Computed values

## InRh₂Cd [#225]
MACE-MPA-0 (machine-learned potential) results
remark: without LO-TO splitting
top optical phonon: 165 cm⁻¹

## Al₃InP₃Sb [#156]
r²SCAN50 results
theoretical band gap: 3.11 eV

## PtCoCaO₆ [#149]
r2SCAN results
remark: without LO-TO splitting
top optical phonon: 675 cm⁻¹

## GaAuHf [#216], (001) biaxial strain, ε = +2%
PBEsol on HSE06 bands+SOC results
electron mobility at 300 K (mean over directions): 282.5 cm²/(V s)
electron mobility at 300 K (in the strained plane, on average): 364.0 cm²/(V s)
electron mobility at 300 K (normal to the strained plane): 119.5 cm²/(V s)
hole mobility at 300 K (mean over directions): 127.6 cm²/(V s)
hole mobility at 300 K (in the strained plane, on average): 114.2 cm²/(V s)
hole mobility at 300 K (normal to the strained plane): 154.4 cm²/(V s)

## Ca₃SiO [#74]
HSE06 results
lattice constant a: 6.645 Å
lattice constant b: 9.400 Å
lattice constant c: 6.668 Å
density: 2.620 g/cm³
mean distance to the nearest neighbour: 2.508 Å
experimental value: a = 6.67, b = 9.43, c = 6.67 Å (powder X-ray diffraction, on the paper's own axes)

## Y₃Sc₅N₈ [#99]
r²SCAN+D3(BJ)-ATM results
hole mass (harmonic mean over directions): 0.430 m_e

## Pt₁₀TaHf [#12]
r2SCAN results
energy of formation: -0.67 eV per atom

## CoV₂C [#160]
r²SCAN-L results
volume: 10.9 Å³ per atom

## Ta₂ZrC [#194]
HSE06 results
density of states within about 0.2 eV of the Fermi level: 0.707 states/eV per atom

## Sn₃Ge₂Si [#44]
GFN1-xTB (tight binding) results
remark: without LO-TO splitting
top optical phonon: 380 cm⁻¹

## Al₅Sb₂As₃ [#8]
r²SCAN+D3(BJ)+SOC results
remark: doubtful: it includes the strain energy of another functional's geometry
energy of formation: -0.43 eV per atom

## Al₅In₂P₃Sb₄ [#160]
SevenNet-0 (machine-learned potential) results
volume: 27.6 Å³ per atom

## Au₄Ti [#87]
PBEsol+DMFT results
largest lasting moment of a d shell in the paramagnet: 0.342 μB
largest instantaneous moment of a d shell: 1.685 μB
mass enhancement of the quasiparticles: 1.292

## Lu4NO3 [Pm-3m]
SevenNet-0 (machine-learned potential) results
shear modulus (Hill average): 73.28 GPa
Young's modulus (Hill average): 190.7 GPa
elastic constant C11: 319.7 GPa
elastic constant C12: 79.88 GPa
elastic constant C44: 52.10 GPa
Poisson's ratio (Hill average): 0.301

## KHI₂ [#166]
HSE06 results
theoretical smallest direct gap: 4.737 eV
shear modulus (Hill average): 1.40 GPa
Young's modulus (Hill average): 3.94 GPa
elastic constant C11: 7.96 GPa
elastic constant C12: 5.50 GPa
elastic constant C13: 6.92 GPa

## Zr₃STe₃Se₂ [#1]
r²SCAN+D3(BJ) results
energy of formation: -1.36 eV per atom

## LuInV2O8 [I-4m2]
r²SCAN+rVV10 results
volume: 12.4 Å³ per atom

## SnZn₆O₈ [#225]
PBEsol results
hole mass (harmonic mean over directions): 0.811 m_e
shear modulus (Hill average): 59.22 GPa
Young's modulus (Hill average): 157.3 GPa
elastic constant C11: 207.0 GPa
elastic constant C12: 125.3 GPa

## TlZnCsF₄ [#107], +3% uniaxial deformation along [001], cell otherwise fixed
r2SCAN results
lowest optical phonon at the zone centre (negative if imaginary): 32.26 cm⁻¹
mean electronic relative permittivity: 2.720
long-wavelength refractive index (mean over directions): 1.649
birefringence (extraordinary less ordinary index): -0.048

## MgLiRbS₂ [#119]
PBEsol results
volume: 22.7 Å³ per atom

## AuAg₃S₂ [#155]
PBEsol results
volume: 22.7 Å³ per atom
experimental value: AuAg3S2 (P4132): volume = 19.13 Å³/atom (diffraction)

## NiCu₃ [#225]
PBEsol results
remark: without LO-TO splitting
top optical phonon: 262 cm⁻¹

## SiP (silicon monophosphide) [#160]
rVV10 results
remark: doubtful: it relaxed to a cell whose proportions differ from the given one's by over 8%
volume: 21.0 Å³ per atom
experimental value: SiP (Cmc21): volume = 20.64 Å³/atom (293 K, diffraction)

## KMg4SbBi2 [P4/mmm], +0.8% uniaxial strain along [001]
PET-OMAD-S (machine-learned potential) results
lowest optical phonon at the zone centre (negative if imaginary): 43.13 cm⁻¹

## ferroelectric lithium metatantalate, (101̄0) biaxial strain, ε = -1.6%
PET-MAD-S 1.6 (machine-learned potential) results
energy relative to the unstrained cell: 5.112 meV/atom
mean in-plane stress, positive in tension: -4.928 GPa

## PbCoNb [#216], at the lattice parameters of NbIrPb
TASK results
largest spin moment on one atom: 0.914 μB

## Al₅Ni₄Pt [#123]
r2SCAN results
resistivity from phonons at 300 K (in the basal plane): 10.01 μΩ cm
resistivity from phonons at 300 K (along c): 14.80 μΩ cm
electron-phonon coupling constant λ: 0.631
electrons' mean free path at 300 K: 11.94 nm

## Ni₂HfSi₂ [#139]
HSE06 results
remark: without LO-TO splitting
top optical phonon: 512 cm⁻¹

## Zn₃Pt [#123]
PBEsol results
density of states within about 0.2 eV of the Fermi level: 0.277 states/eV per atom
mean Fermi velocity: 8.747 10⁵ m/s
shear modulus (Hill average): 28.54 GPa
Young's modulus (Hill average): 79.38 GPa
elastic constant C11: 187.8 GPa
elastic constant C12: 84.92 GPa

## SnInCu₁₀ [#12], (010) plane strained biaxially by -2.4%, remaining dimensions unchanged
PBEsol results
lowest optical phonon at the zone centre (negative if imaginary): 52.56 cm⁻¹

## AlRbSi [#187]
optB88-vdW results
lowest optical phonon at the zone centre (negative if imaginary): 83.88 cm⁻¹

## LaYMn2Os2P4 [C222]
PBEsol results
bulk modulus: 149 GPa